- WMoO6 (Pm), +2.4% uniaxial strain along [010]: rVV10 lattice parameter along the a axis 3.851 Å, cell parameter along the b axis 3.836 Å, unit cell dimension c 7.189 Å, mass per unit volume 6.053 g cm⁻³, mean NN distance 1.800 Å, minimum first-shell coordination distance d_min of Mo 1.685 Å
- TiSi₂O₆ (C222, orthorhombic): SCAN (remark: doubtful: it includes the strain energy of another functional's geometry) formation energy from the elements -3.12 eV/atom
- La3ScN (Pm-3m): DFT (PBEsol) (remark: without LO-TO splitting) top zone-centre optical mode 258 cm-1
- Zn2Bi (P6/mmm): DFT (PBE) ⟨v_F⟩ 11.38 10⁵ m/s
- matlockite PbFCl: DFT (r2SCAN) min. optical phonon freq. at Γ (imag. as negative) 45.53 cm-1
- Sn₂BiTaO₆ (Fm3̄m, cubic): DFT (PBEsol) formation energy from the elements -1.57 eV/atom
- TiO₂ (titanium dioxide) (P4₂/nmc, tetragonal), at 16 GPa: DFT (PBEsol) mean atomic volume 8.9 A^3/atom; vs observed: TiO2 (P42/mnm) at ambient pressure: volume = 10.39 Å³/atom (300 K, diffraction)
- Au₄InBi (P6̄m2, hexagonal): PET-OMat-S (machine-learned potential) formation energy from the elements 0.01 eV/atom
- Pt₄Zn₃Si₃ (P2/m, monoclinic): DFT (PBE) mean atomic volume 16.0 A^3/atom
- LiPSe₂ (Cc, monoclinic), biaxial ε_∥ = +0.8%, (100) plane: GW (G₀W₀@PBE) calculated band-gap energy 1.72 eV
- GaBP₂ (P6̄m2, hexagonal): r²SCAN+SOC (remark: doubtful) hole conductivity effective mass (directional harmonic mean) 0.686 m₀
- ZrTiSe4 (P-4m2), at 0.5 GPa: DFT (PBEsol) lattice parameter along the a axis 4.493 Å, unit cell dimension c 6.495 Å, mass per unit volume 5.762 g cm⁻³, mean NN distance 2.612 Å, minimum first-shell coordination distance d_min of Ti 2.580 Å, longest Ti–neighbour distance in the first coordination sphere 2.580 Å
- Ge₂ZrNbO₆ (Amm2, orthorhombic): SCAN DOS near E_F (about ±0.2 eV) 0.352 states/eV per atom
- ZrTiS₂Se₂, nanosheet, uniaxial strain of +2% in the sheet plane, transverse to the shortest primitive vector: PBE+rVV10L E_vac − E_F 5.47 eV
- Fe₆PtCo (P4/mmm, tetragonal), biaxial ε_∥ = +1.5%, (110) plane: DFT (PBEsol) (remark: doubtful) energy relative to the unstrained structure 4.043 meV per atom
- BeZnS₂ (P3m1, trigonal): r²SCAN+D3(BJ) min. optical phonon freq. at Γ (imag. as negative) 113.9 cm-1
- HfSeTe (P-3m1): DFT (LDA) DOS near E_F (about ±0.2 eV) 0.316 states/eV per atom
- KLiSnN₂ (P4̄m2, tetragonal): DFT (r2SCAN) m_e* 0.22 m₀
- rock-salt NaF (Fm-3m), +2% biaxial strain in the (001) plane: DFT (r2SCAN) mean atomic volume 12.3 A^3/atom; vs observed: unstrained NaF (Fm-3m): volume = 12.44 Å³/atom (303 K, diffraction)
- SnPtS₄ (P2/m, monoclinic): rev-vdW-DF2 calculated lowest direct bandgap 1.017 eV
- Ca₂VN₃ (C2/c, monoclinic), at 2 GPa: DFT (PBEsol) ε(0) 16.8
- La₃Al (Pm3̄m, cubic), with the lattice vectors of La₃In: DFT (PBEsol) bulk modulus 36 GPa
- LiSbTe₂ (P3̄m1, trigonal), ε = -3% along [0001], all other strain components zero: HSE06@PBE calculated lowest direct bandgap 0.957 eV
- GeBi₃SbS₇ (P3m1, trigonal), biaxial ε_∥ = -1%, (0001) plane: HSE06@PBE calculated lowest direct bandgap 0.995 eV
- W₄CoNi (R3̄m, rhombohedral): EAM (force field) (remark: doubtful: it relaxed to a cell whose proportions differ from the given one's by over 8%) C44 42.82 GPa, polycrystalline Poisson's ratio ν (Hill average) 0.404, polycrystalline longitudinal elastic wave velocity v_l 4.306 km/s, transverse wave speed c_T in a polycrystalline solid 1.726 km/s, θ_D^el 226.5 K
- SnZnO₂ (Pm, monoclinic): MACE-MPA-0+D3(BJ) (machine-learned potential) mean atomic volume 14.5 A^3/atom
- calcite-type aluminum orthoborate (R3̄c, rhombohedral), biaxial ε_∥ = +1.5%, (0001) plane: PET-OMat-S (machine-learned potential) energy relative to the unstrained structure 6.699 meV per atom, average in-plane stress (tensile positive) 8.707 GPa
- CoAuTe4 (P21/c): DFT (PBEsol) DOS near E_F (about ±0.4 eV) 0.515 states/eV per atom
- K₂Ni₃SbO₈ (R3̄m, rhombohedral): DFT (PBEsol) mass per unit volume 4.760 g cm⁻³, mean NN distance 2.054 Å, lattice parameter along the a axis 6.306 Å, unit cell dimension c 15.31 Å, avg. NN distance at the K site (4 neighbors) 2.329 Å
- BaSrHf₂O₆ (P4/mmm, tetragonal), ε = +1.6% along [100], all other strain components zero: DFT (PBEsol) mean NN distance 2.233 Å, minimum first-shell coordination distance d_min of Ba 2.940 Å, longest Ba–neighbour distance in the first coordination sphere 2.975 Å
- BiSbSeTe₂ (Imm2, orthorhombic): DFT (PBEsol) calculated band-gap energy 0.00 eV
- Na₅CoSO₂ (P4/mmm, tetragonal), (001) biaxial strain, ε_∥ = -1.5%, ε_⊥ = 0: DFT (PBE) net spin moment 0.22 Bohr magnetons per atom